Simulation summary

We ran WC on the Ru-Ni compound Ru₃Ni (Pmm2) (-0.75% (001) biaxial strain) and found that its D(E) averaged from about 0.2 eV below to about 0.2 eV above EF is 1.027 states/eV per atom and its Fermi velocity averaged over the Fermi surface is 3.445 10⁵ m/s.

When barium manganese arsenide (BaMn₂As₂) (I4/mmm) is calculated with DFT-PBEsol, the a-axis length is 4.009 angstrom, the c lattice constant is 13.02 angstrom, the mass density is 6.299 g/cm³ and the average nearest-neighbor distance ⟨dNN⟩ is 2.636 angstrom. Measurements on it find a = 4.169, c = 13.473 Å (tetragonal ThCr2Si2-type, single crystal, 293 K, single-crystal x-ray diffraction).

When BInSb₂ (R3m) is calculated with DFT (LDA), the D(E) averaged from about 0.2 eV below to about 0.2 eV above EF is 0.199 states/eV per atom and the Fermi velocity averaged over the Fermi surface is 4.603 10⁵ m/s.

When Cd₄Hg₂SeTe₅ (Cm) (pressure: 3 GPa) is calculated with PET-OMat-S (machine-learned potential), the average volume per atom is 33 A^3/atom.

We ran DFT (LDA) on a 2D form of lead iodide (PbI₂) (in-plane strain: +1%, biaxial) and found that its VBM depth below vacuum is 6.4 eV.

We ran DFT-PBEsol on ordered Sc₀.₄In₀.₂Ga₀.₄N (R3m) (pressure: 6 GPa) and found that its average volume per atom is 10 A^3/atom.

When the barium hafnium oxide Ba₄Hf₃O₁₀ (I4/mmm) is calculated with DFT-PBEsol, the electron effective mass is 0.49 m_e.

We ran DFT-PBEsol on the niobium iridium germanide Nb₂IrGe₂ (P4/mbm) and found that its D(E) averaged from about 0.2 eV below to about 0.2 eV above EF is 0.852 states/eV per atom.

We ran DFT (r2SCAN) on the strontium lithium copper phosphide Sr₂LiCuP₂ (Pmm2) and found that its average volume per atom is 22 A^3/atom.

When B2 AlIr (-0.75% (111) biaxial strain) is calculated with DFT (LDA) (remark: doubtful), the Fermi velocity averaged over the Fermi surface is 4.358 10⁵ m/s.

We ran DFT-PBEsol on the lanthanum iron zinc oxide La₂FeZnO₆ (R3̄) (remark: doubtful) and found that its E_form is -2.5 eV/atom.

When GeSrTe₂ (P4/mmm) (lattice fixed to that of CaGeTe₂) is calculated with DFT (LDA) (remark: doubtful: the result may have an error that comes from the set-up or the analysis), the electron effective mass is 0.11 m_e.